DFT results

ordered Hf0.5Zr1.5C (Pmn21); r²SCAN; volume per atom 17 Å³ per atom
CaAg2VO4 (P-1), no spin; r2SCAN+U; volume per atom 14 Å³ per atom
Fe12Pd4N3 (Im-3m); r²SCAN; volume per atom 12 Å³ per atom
NiTeSe5 (P1); r2SCAN+rVV10; volume per atom 26 Å³ per atom
CuSn2Bi3 (P4bm); r2SCAN+rVV10; volume per atom 27 Å³ per atom
Li4GeS4 (Pnma); r2SCANh; volume per atom 19 Å³ per atom; vs measured: volume 18.59 Å³/atom (diffraction)
Co3AuO6 (P-1); r2SCAN+U; volume per atom 11 Å³ per atom
In2SiO5 (P-1); r²SCAN; volume per atom 12 Å³ per atom
LaCo2B2 (I4/mmm); r²SCAN; volume per atom 13 Å³ per atom
CuGaO (C2/m); r²SCAN; volume per atom 12 Å³ per atom
LiAl2Mo3O8 (R-3m); r2SCAN+U; volume per atom 11 Å³ per atom
Al4SiC2 (P21/c); r²SCAN; volume per atom 13 Å³ per atom
BiCu3SnS4 (P-42m); r2SCAN+rVV10; volume per atom 22 Å³ per atom
RhVTe2 (P-3m1); r2SCAN+rVV10; volume per atom 21 Å³ per atom
Cu2NiWS5 (Ibam); r2SCAN+rVV10; volume per atom 21 Å³ per atom
Mg2Ti3 (Cmcm); r²SCAN; volume per atom 19 Å³ per atom